Computed values

Crystal	Space group	System	Method	Remark	Result	lab value
CaCdF$_{4}$	Pmmn, #59	-	PBE+D3	-	calculated smallest direct gap 4.166 eV	-
InCl	Cmcm, #63	(100) facet, 6.4 Å thick	DFT (LDA)	-	ionization energy 5.48 eV	-
ScLuO$_{3}$	C2/m, #12	(001) facet, 11.7 Å thick	DFT (PBEsol)	-	ionization energy 6.05 eV	-
Cu$_{4}$Zn	I4/m, #87	(110) facet, 12.3 Å thick	rSCAN	-	work function 4.40 eV	-
normal spinel Mg2SnO4	Fd-3m	-	r2SCANh	-	calculated widest gap near the Fermi level 3.500 eV; calculated gap between filled and empty levels 3.500 eV	-
ordered Hf$_{0.5}$Zr$_{0.5}$O$_{2}$	Cmmm, #65	Sc at the Hf position (Sc$_\text{Hf}$), substitution level 1/4	LAK	-	calculated widest gap near the Fermi level 4.237 eV; calculated gap between filled and empty levels 0.000 eV	-
ordered ZnS$_{0.5}$Se$_{0.5}$	P$\bar{4}$m2, #115	neutral missing Zn atom (v$_\text{Zn}$), 32-atom supercell, elemental reference states	DFT (PBEsol)	-	formation energy 3.48 eV	-
Hf$_{4}$PtCd	C2/m, #12	(100) facet, 11.5 Å thick	DFT (r2SCAN)	-	calculated band gap 0.00 eV	-
Na$_{2}$Be$_{2}$O$_{3}$	P2$_{1}$/c, #14	-	DFT (r2SCAN)	-	lattice constant a 4.892 Å; lattice constant b 5.213 Å; lattice constant c 5.321 Å	-
L12 FePd$_{3}$	-	(111) facet, 6.7 Å thick	DFT (PBE)	-	mean distance to the nearest neighbour 2.684 Å; distance between the film's outermost nuclei 4.480 Å; shortest distance between two atoms 2.644 Å	-
Mg$_{2}$LaTaO$_{6}$	R$\bar{3}$, #148	Sr at the La position (Sr$_\text{La}$), substitution level 1/4	DFT (PBEsol)	-	net spin moment of the cell 0.998 μB; largest spin moment on one atom 0.059 μB	-
K$_{4}$ZnCd$_{3}$O$_{6}$	P1, #1	-	DFT (PBE)	doubtful: it includes the strain energy of another functional's geometry	formation energy -1.16 eV per atom	-
BiSb$_{5}$Te$_{9}$	Cm, #8	2D slab, 1-layer slab	DFT (r2SCAN)	-	calculated band gap 0.93 eV	-
GaAl4As5	Imm2	(100) surface, 8.0 Å film	HSE06@PBE	-	calculated band gap 1.77 eV	-
alpha-GeSe	-	2D slab, 1-layer slab	DFT (PBE)	-	ionization energy 4.46 eV	GeSe (orthorhombic layered, Pnma): ionisation energy = 5.48 eV (XPS)
Li9Al4	P-1	(100) surface, 13.0 Å film	DFT (PBE)	-	density of states within about 0.2 eV of the Fermi level 0.408 states/eV per atom	-
Ga5P2As3	R3m	(11-20) surface, 5.9 Å film	DFT (PBEsol)	-	ionization energy 5.16 eV	-
Sc$_{2}$InN$_{3}$	Immm, #71	(001) facet, 4.8 Å thick	DFT (LDA)	-	work function 4.03 eV	-
B1 NaCl	-	(110) facet, 15.8 Å thick	DFT (PBEsol)	-	electron affinity 1.88 eV	NaCl (rock salt, Fm-3m): electron affinity = 0.5 eV (single crystal, from lowering of Na work function at Na colloids in NaCl, photoconductivity versus photoemission threshold)
W2MoGe2Si4	Fmm2	(100) surface, 9.2 Å film	DFT (r2SCAN)	-	surface energy 2.15 J/m²	-
HfZr$_{2}$Si$_{3}$O$_{12}$	P2, #3	-	DFT (PBEsol)	-	formation energy -3.02 eV per atom	-
ordered Zr$_{0.5}$Ti$_{0.5}$C	Pmmn, #59	(010) facet, 7.2 Å thick	DFT (LDA)	doubtful: it includes the strain energy of another functional's geometry	surface energy 2.75 J/m²	-
ordered In$_{0.8}$Ga$_{0.2}$P	Imm2, #44	-	PBEsol+D3(BJ)	-	electron effective mass 0.06 electron masses	-
TaWMoN$_{3}$	P3m1, #156	Hf at the W position (Hf$_\text{W}$), substitution level 1/4	DFT (PBEsol)	-	lattice constant a 2.896 Å; lattice constant c 8.544 Å; mean distance from the doped site to its 6 nearest neighbours 2.220 Å; change in volume per atom 0.988 %	-
Sc$_{2}$AsPO$_{8}$	I$\bar{4}$m2, #119	-	SevenNet-0+D3(BJ) (machine-learned potential)	-	formation energy -2.67 eV per atom	-
Ta$_{2}$WMoN$_{4}$	Cm, #8	(010) facet, 7.6 Å thick	DFT (PBEsol)	-	density of states within about 0.2 eV of the Fermi level 0.454 states/eV per atom	-
SnP	I4mm, #107	-	PW91	-	density of states within about 0.2 eV of the Fermi level 0.261 states/eV per atom; mean Fermi velocity 13.04 10⁵ m/s	-
Al$_{3}$S$_{4}$	Fd$\bar{3}$m, #227	neutral missing Al atom (v$_\text{Al}$) (6-fold site), in the aluminum-rich limit, using a cell of 56 atoms	DFT (PBEsol)	doubtful	formation energy -1.41 eV	-
Ni$_{3}$Sn$_{4}$	C2/m, #12	-	DFT (r2SCAN)	-	formation energy -0.18 eV per atom	formation enthalpy = -177.3 kJ/mol, or -0.2625 eV/atom
Ga2AsSb	-	(11-20) film, about 8 Å thick ({110} on the underlying cubic axes), with N for the outermost As	DFT (PBEsol)	-	electron affinity 4.35 eV	-
Zn$_{2}$SiO$_{4}$	Pbam, #55	(010) facet, 14.0 Å thick	PBE0	-	calculated band gap 4.57 eV	bulk Zn2SiO4 (willemite, R-3): band gap = 5.4 eV
IrAuAg$_{2}$	Pmm2, #25	neutral missing Ir atom (v$_\text{Ir}$), 32-atom supercell, elemental reference states	DFT (LDA)	doubtful: it includes the strain energy of another functional's geometry	formation energy 0.76 eV	-